First-principles data

Ni3Ag3Al2 (R3m), at 20 GPa | DFT (PBEsol) | lattice constant a: 4.097 Å | lattice constant c: 20.25 Å | density: 9.368 g/cm³ | mean distance to the nearest neighbour: 2.442 Å | mean distance from the Al site to its 14 nearest neighbours: 2.684 Å
Fe$_{2}$MnAlO$_{6}$ (iron manganese aluminum oxide) (P4/mmm, #123), P = 8 GPa | HSE06 hybrid DFT | net magnetic moment: 1.20 μB per atom
SrSnZrTiO$_{6}$ (F$\bar{4}$3m, #216) | MACE-MPA-0 (machine-learned potential) | volume: 13.4 Å³ per atom
ordered Hg$_{0.8}$Zn$_{0.2}$Te (I$\bar{4}$m2, #119), (110) biaxial strain, ε = +2.25% | DFT-LDA | volume: 32.7 Å³ per atom
ordered Mg$_{0.75}$Zn$_{0.25}$S (Cmmm, #65) | SevenNet-0 (machine-learned potential) | lowest optical phonon at the zone centre (negative if imaginary): 73.62 cm⁻¹
ordered Hf$_{0.25}$Zr$_{0.5}$Ti$_{0.25}$O$_{2}$ (P$\bar{4}$2m, #111), -1.5% uniaxial strain parallel to [001] | SevenNet-l3i5 (machine-learned potential) | volume: 11.1 Å³ per atom
ordered Ta$_{0.75}$Nb$_{0.25}$C (R$\bar{3}$m, #166), (0001) biaxial strain, ε$_{∥}$ = +3%, ε$_{⊥}$ = 0 | DFT (PBE) | density of states within about 0.2 eV of the Fermi level: 0.357 states/eV per atom
NbNF (Cmmm, #65) | r2SCAN meta-GGA (remark: doubtful: it includes the strain energy of another functional's geometry) | formation energy: -1.69 eV per atom
ordered Cd$_{0.5}$Hg$_{0.5}$Te (P3m1, #156), -2% uniaxial strain parallel to [11$\bar{2}$0] | PBEsol+D3 | lowest optical phonon at the zone centre (negative if imaginary): 20.01 cm⁻¹
WGeSi (Pm) | DFT (PBEsol) (remark: doubtful: it includes the strain energy of another functional's geometry) | formation energy: -0.21 eV per atom
hcp Y (P63/mmc) | DFT (PBEsol) | volume: 31.4 Å³ per atom [expt.: volume = 33.18 Å³/atom (diffraction)]
LaHfNO$_{2}$ (Pmma, #51), in the LaTiNO$_{2}$ lattice | DFT (PBE) | mean electron effective mass: 0.51 electron masses
GeScSbTe4, sheet | r2SCAN meta-GGA (remark: doubtful) | electron affinity: 3.33 eV
Y$_{2}$Sc$_{3}$N$_{5}$ (yttrium scandium nitride) (C2/m, #12) | MACE-MPA-0 (machine-learned potential) (remark: without LO-TO splitting) | highest zone-center phonon frequency: 608 cm⁻¹
NbTaMo2 (Fm-3m) | PET-MAD-S 1.6 (machine-learned potential) | volume: 16.8 Å³ per atom
Sc$_{2}$AuGaGe$_{2}$ (scandium gold gallium germanide) (Pmm2, #25) | DFT (PBEsol) | density of states within about 0.2 eV of the Fermi level: 0.456 states/eV per atom
BiSb$_{3}$Se$_{3}$Te$_{3}$ (R3m, #160), -1.6% uniaxial strain parallel to [100] | PBE+D3(BJ) (remark: doubtful: the gap is so narrow that the bands may be inverted) | hole mass (harmonic mean over directions): 0.107 m_e
rock-salt HfN (Fm-3m) | MS2 | density of states within about 0.2 eV of the Fermi level: 0.299 states/eV per atom | mean Fermi velocity: 11.04 10⁵ m/s
rutile GeO2 (P42/mnm), +1.5% uniaxial strain along [001], other dimensions held | DFT (PBEsol) (remark: doubtful) | static dielectric constant: 14.4 [expt.: unstrained GeO2 (P42/mnm): static permittivity = 14.5 (single crystal, in the basal plane, infrared reflectance)]
ordered Mg$_{0.5}$Hg$_{0.25}$Zn$_{0.25}$O (P4mm, #99), ordered, space group P4mm, 57% unlike pairs | DFT (PBEsol) (remark: doubtful) | density of states within about 0.4 eV of the Fermi level: 0.054 states/eV per atom
Ta3V3B8 (Cm), -1.2% biaxial strain in the (001) plane | r2SCAN meta-GGA | lattice constant a: 13.85 Å | lattice constant b: 3.019 Å | lattice constant c: 6.393 Å | density: 9.973 g/cm³ | mean distance to the nearest neighbour: 1.995 Å | shortest distance from Ta to its first shell of neighbours: 2.304 Å
beta-gallium(II) sulfide (P6$_{3}$/mmc, #194), in the GaSe lattice | PBE+D3 | computed smallest direct gap: 0.816 eV [expt.: unstrained GaS (hexagonal, P63/mmc): smallest direct gap = 3.05 eV]
LiBiV4O12 (P-1), at 2.5 GPa | CHGNet 0.3.0+D3(BJ) (machine-learned potential) | volume: 11.4 Å³ per atom
ordered Sn$_{0.5}$Ge$_{0.5}$Se, 2D sheet, under an in-plane biaxial strain of +4% | rev-vdW-DF2 | lowest optical phonon at the zone centre (negative if imaginary): 58.64 cm⁻¹